crystal	space group	system	theory	remark	calculated minimum direct band gap [eV]	experimental value
Mg3ZnO4	Pm-3m	+1% uniaxial strain along [110]	GW (G0W0@PBE)	-	5.045	-
NaLaSn2O6	Fm-3m, #225	at 2.5 gigapascals	mBJ	-	3.048	-
Cs2Li2TeSe3	P3m1	at 0.5 GPa	HSE06@PBE	-	1.712	-
rhombohedral graphite (C)	-	-0.75% (0001) biaxial strain	LDA (VWN)	doubtful: the gap is so narrow that the bands may be crossed or inverted	0.036	unstrained C (Fd-3m): smallest direct gap 7.3 eV (ultraviolet reflectance with Kramers-Kronig analysis)
Li2ZnTiH8	P-1, #2	-1.5% uniaxial strain parallel to [001]	PBE0	-	3.162	-
ordered CuIn0.5Ga0.5O2	P-3m1, #164	-	PBE0	-	3.546	-
MgCdZnO3	Cm, #8	at 4 gigapascals	DFT (LDA)	-	0.763	-
HfZrSe4	I-4m2	-	MS2	doubtful: the gap is so narrow that the bands may be crossed or inverted	0.262	-
P	-	sheet	HSE06@PBE	-	2.885	-
InNbO4	P2/c, #13	-	GW (G0W0@PBE)	-	4.890	-
γ-Si3N4	Fd-3m	+0.8% biaxial strain in the (001) plane	GFN1-xTB (tight binding)	-	4.397	unstrained Si3N4 (γ, spinel, Fd-3m): band gap 5.05 eV (direct)
Cs2PdI2F4	C2/m	-	DFT-PBE	-	0.700	-
Y2Sn2O5Se2	I4/mmm, #139	at 4 gigapascals	DFT-HSE06	-	1.053	-
ordered GeHf0.5Zr0.5O3	P4/mmm, #123	-	HSE06@PBE	-	2.814	-
Sb2SeTe2	-	two-dimensional (2D) nanosheet	SCAN	-	0.962	-
Ga4Se3S	-	sheet	HSEsol	-	3.125	-